Calculated properties

Crystal	Symmetry	Case	Method	Result	experiment
anti-ThCr2Si2-type BiLa2O2	-	-	r2SCAN	formation energy from the elements -2.93 eV per atom	-
As7BiIn8	#216	-	r²SCAN+rVV10	volume per atom 29.2 A^3/atom	-
OTeTh	#129	-	derived from G0W0 from HSE06	G₀W₀ quasiparticle gap opening relative to HSE06 0.67 eV	-
cubic CaF3Rb	-	-	HSE06	theoretical smallest direct gap 8.90 eV	band gap 10.9 eV
K6Si2OS6	P21/c	-	diffusion Monte Carlo on cohesion (with LDA's fixed nodes)	DMC cohesive energy 3.90 eV per atom	-
1T-S2Zr	#164	-	HSE06	theoretical energy gap 1.88 eV	band gap 1.68 eV (n-type)
cubic perovskite BaO3V	-	-	r2SCAN	maximum magnetic moment on an individual atom 0.87 Bohr magnetons; magnetization 0.19 T; abs(P(EF)) 100 %; energy of the lowest non-ferromagnetic order relative to the ferromagnetic state 13 meV per magnetic atom	-
Ge2Mg6Si	#71	(015) surface	r2SCAN	E_surf 0.77 J m⁻²	-
CsCuO	#63	-	r2SCAN	density ρ 4.50 g/cm3; energy relative to the most stable decomposition products -57 meV atom⁻¹; cohesion energy 3.54 eV per atom	-
BaBi2Mo2O16W2	#15	spin polarisation off	r²SCAN+rVV10	formation energy from the elements -2.24 eV per atom	-
Li5PS	#194	-	r2SCAN	B0 41 GPa	-
Sm3Au3Bi4	I-43d	(310) surface	r2SCAN	E_surf 0.82 J m⁻²	-